Simulation summary

Task: estimate the PET-OMat-S (machine-learned potential) result for zinc-blende gallium(III) antimonide.
Answer: volume 30.0 Å³/atom

Q: What does MACE-MPA-0+D3(BJ) (machine-learned potential) give for YIn2GaO6 in R3, #146?
A: The volume is 12.5 Å³/atom.

Task: estimate the TPSS result for rubidium hydroxide (RbOH) in Cmcm, #63 (remark: doubtful: it relaxed to a cell whose proportions differ from the given one's by over 8%).
Answer: volume 19.1 Å³/atom

Task: estimate the TPSS result for Ba2SbTaO6 in Fm-3m.
Answer: volume 15.5 Å³/atom

Task: estimate the MACE-MPA-0 (machine-learned potential) result for YAl3O6 in R3, #146 ([0001] axis strained uniaxially by -1.2%).
Answer: volume 9.8 Å³/atom

Q: What does DFT (PBE) give for zinc tin trioxide (ZnSnO3) in R32, #155?
A: The volume is 11.9 Å³/atom.

Q: What does DFT (PBEsol) give for LiCu4PAs2 in P4/mmm?
A: The volume is 19.1 Å³/atom.

Task: estimate the DFT (PBEsol) result for Sn2GeSeTe2 in P-3m1, #164.
Answer: volume 27.6 Å³/atom

Task: estimate the DFT (PBEsol) result for CaTiCd4Sb4 in P2/m, #10 ([010] axis strained uniaxially by -1.2%).
Answer: volume 25.9 Å³/atom

Task: estimate the r²SCAN+D3(BJ)-ATM result for ordered Sn0.875Si0.125 in P3m1, #156.
Answer: volume 32.9 Å³/atom

Q: What does PBE+D3 give for Al4P2AsSb in Pmm2 (at 3 GPa)?
A: The volume is 22.4 Å³/atom.

Task: estimate the rVV10 result for Ti2Si4C5 in R-3m.
Answer: volume 11.0 Å³/atom

Task: estimate the TPSS result for HfTeF2 in P4/mmm, #123 (-2% biaxial strain parallel to (001)).
Answer: volume 22.8 Å³/atom

Q: What does DFT (PBEsol) give for HfTiZr2O8 in I-42m, #121?
A: The volume is 10.8 Å³/atom.

Task: estimate the DFT-LDA result for Cu2NI in I-4m2 (at 8 GPa).
Answer: volume 17.4 Å³/atom

Q: What does GFN1-xTB (tight binding) give for ordered Ga0.2Al0.8As in R3m, #160 ([0001] axis strained uniaxially by -1.2%)?
A: The volume is 22.0 Å³/atom.

Q: What does DFT (PBEsol) give for CsCl-type RuSi in Pm-3m?
A: The volume is 12.3 Å³/atom.

Task: estimate the r2SCAN meta-GGA result for Y3Si6N11 in P4bm, #100 (6 GPa).
Answer: volume 11.4 Å³/atom

Q: What does DFT-LDA give for elemental silicon-XII?
A: The volume is 17.6 Å³/atom.
In the lab, Si (Fd-3m) shows a volume of 20.02 Å³/atom (diffraction).

Task: estimate the r²SCAN+SOC result for LaIr5 in P6/mmm, #191.
Answer: volume 17.8 Å³/atom
When it is measured, the volume is 17.68 Å³/atom (diffraction).

Q: What does PET-MAD-S 1.6 (machine-learned potential) give for InBNSb in P3m1 (+0.75% biaxial strain in the (11-20) plane)?
A: The volume is 17.6 Å³/atom.

Q: What does r2SCAN meta-GGA give for aluminium monoxycarbide (Al2CO) in P-6m2, #187 (9 GPa)?
A: The volume is 9.9 Å³/atom.

Task: estimate the DFT (PBEsol) result for AlWCo4 in F-43m, #216.
Answer: volume 11.4 Å³/atom

Task: estimate the DFT (PBEsol) result for Hf3Si3N8 in C2, #5.
Answer: volume 11.5 Å³/atom

Q: What does PBE+U give for double perovskite Tb2MnNiO6?
A: The volume is 11.2 Å³/atom.

Q: What does r²SCAN+rVV10 give for Ga3N2Sb in P3m1, #156?
A: The volume is 16.5 Å³/atom.

Task: estimate the PET-OMat-S (machine-learned potential) result for TaMoN2 in R-3m (remark: doubtful: it relaxed to a cell whose proportions differ from the given one's by over 8%).
Answer: volume 10.5 Å³/atom

Task: estimate the r2SCAN meta-GGA result for GeSnSTe in P4/mmm.
Answer: volume 26.3 Å³/atom

Q: What does MACE-MPA-0 (machine-learned potential) give for V4Al2CO in P-3m1, #164?
A: The volume is 13.0 Å³/atom.

Task: estimate the LAK result for rock-salt HfN in Fm-3m (-3% uniaxial strain along [001]).
Answer: volume 11.5 Å³/atom
Measurements on unstrained HfN (Fm-3m) find a volume of 11.53 Å³/atom (diffraction).

Task: estimate the DFT (PBEsol) result for W2MoSi6 in C222, #21 (+1.2% biaxial strain parallel to (100)).
Answer: volume 13.5 Å³/atom

Task: estimate the DFT (PBE) result for Sc2InAl3N6 in Amm2.
Answer: volume 10.4 Å³/atom